TlTcO₄ (thallium technetium oxide) [Pnma, no. 62]; HSE06 hybrid DFT; calculated VBM–CBM gap: 3.4 eV
Li2MgGe3 [I41/amd]; r2SCAN meta-GGA; net magnetization: 0.0 μB/atom
Pb₄MgIn₂O₈ (lead magnesium indium oxide) [P-1, no. 2]; r2SCAN meta-GGA; atomic volume: 17 A^3/atom
Pb₅Al₃F₁₉ (lead aluminum fluoride) [I4cm, no. 108]; r2SCAN meta-GGA; density: 6.62 g/cc; ΔE vs. competing phases: 2 meV atom⁻¹; cohesive energy of the solid: 4.70 eV atom⁻¹; DOS at the Fermi level: 0.00 per eV per atom
KCu2S2 [P-3m1]; r2SCAN+rVV10, for the best-conducting or the mean polarisation; lowest plasmon energy ħω_p (highest-conductivity or averaged polarization): 1.77 eV
ScAgGe (scandium silver germanide) [P-62m, no. 189]; r2SCAN meta-GGA; net magnetization: 0.0 μB/atom
Hf₂Ru₃Sb₂ (hafnium ruthenium antimonide) [R3m, no. 160]; r2SCAN with spin-orbit coupling; spin-orbit split-off energy ΔSO (r2SCAN): 0.062 eV; r2SCAN spin splitting at the valence band maximum: 8 meV; conduction-band-edge spin splitting calculated with r²SCAN: 15 meV; valence-band-edge valley splitting calculated with r²SCAN: 0.000 meV
Ba9HfSn8O27 [R-3]; r2SCAN meta-GGA; net magnetization: 0.0 μB/atom
orthorhombic CaTa₂O₆; GW (G₀W₀@r2SCAN); calculated VBM–CBM gap: 5.5 eV; vs experimental value: CaTa2O6 (phase not stated): band gap = 4.0 eV
NaInO₂ (sodium indium oxide) [R-3m, no. 166]; r2SCAN meta-GGA; static dielectric constant κ: 10
intermetallic Rb₂SnBi₂ [Ibam, no. 72]; r2SCAN+rVV10; net magnetization: 0.0 μB/atom
intermetallic CaAgSn [P6₃mc, no. 186]; r2SCAN meta-GGA; atomic volume: 24 A^3/atom
alpha-glycine (C2H5O2N) [P21/c]; r2SCAN+D4; density: 1.68 g/cc; ΔE vs. competing phases: 94 meV atom⁻¹
AsPO₄ [Cc, no. 9]; r2SCAN meta-GGA; calculated min. direct gap: 5.01 eV
intermetallic Sr₂PdGa₃ [P-6m2, no. 187], wavelength: 633, thickness: 10; DFT (PBEsol); chroma C*: 11; total solar absorptance of a smooth, flat surface: 42 %; T_vis (daylight, 10 nm thick film): 32 %; spectral width of the hyperbolic region: 0.00 eV; reflectivity difference ΔR between polarisations at λ = 633 nm: 21 points; mean absorption cross section per unit volume of a small sphere in water at wavelengths from 400 to 700 nm: 25.3 μm² per μm³
NaBrCl2 [R-3m]; r2SCAN meta-GGA (remark: without LO-TO splitting); highest-frequency Γ mode without LO–TO splitting: 283 cm-1
CaSc2O4 [Pnma]; r2SCAN meta-GGA; atomic volume: 12 A^3/atom; vs experimental value: volume = 11.80 Å³/atom (diffraction)
ScC2N3Te [Pmma]; r2SCAN+rVV10; atomic volume: 20 A^3/atom
CaNiN2 [Amm2]; r2SCAN meta-GGA; atomic volume: 12 A^3/atom
LiRu2B2 [P4/mbm]; linear response in PBEsol; electron-phonon coupling strength: 0.48
intermetallic Na₃ScAg₂ [P4/mmm, no. 123]; DFT (PBE); atomic volume: 27 A^3/atom
xenotime-type LaPO₄; HSE06 hybrid DFT; calculated VBM–CBM gap: 7.3 eV; vs experimental value: LaPO4 (P21/c): band gap = 8.7 eV
intermetallic ZnAl [P6₃/mmc, no. 194]; phonons alone in r2SCAN, at 300 K; electron mean free path λ at 300 K (r2SCAN): 12.7 nm
LiClO₄ [Pna2₁, no. 33]; r2SCAN meta-GGA; density: 2.46 g/cc; cohesive energy of the solid: 3.02 eV atom⁻¹; vs experimental value: LiClO4 (Pnma): density = 2.43 g/cm³ (298 K)
K₂AgAs (potassium silver arsenide) [Cmcm, no. 63]; HSE06 hybrid DFT; calculated min. direct gap: 1.95 eV
TeO₂ [Fdd2, no. 43]; DD-r2SCANH with spin-orbit coupling; offset of the lowest direct gap above the band gap computed with DD-r²SCANH: 0.67 eV
K₂TaSbO₆ [P23, no. 195]; r2SCAN meta-GGA; atomic volume: 15 A^3/atom
Cs₂PaF₇ (cesium protactinium fluoride) [C2/c, no. 15]; HSE06 hybrid DFT; calculated VBM–CBM gap: 6.3 eV
Ba₂CaWO₆ (barium calcium tungsten oxide) [I4/m, no. 87]; r2SCAN+rVV10; density: 6.73 g/cc; ΔE vs. competing phases: -70 meV atom⁻¹; cohesive energy of the solid: 6.35 eV atom⁻¹
BaPdAs (barium palladium arsenide) [P6₃/mmc, no. 194]; r2SCAN meta-GGA; r2SCAN resistivity of a square wire of width 8 nm at 300 K: 34.2 μΩ-cm
intermetallic YGa₂ [P6/mmm, no. 191]; r2SCAN meta-GGA; frequency of the softest optical mode at the Brillouin-zone center: 51 cm-1; highest Γ-point phonon frequency without LO–TO splitting: 275 cm-1
Ba₃Zn₂As₂O₂ [R-3m, no. 166]; DD-r2SCANH with spin-orbit coupling; calculated VBM–CBM gap: 1.6 eV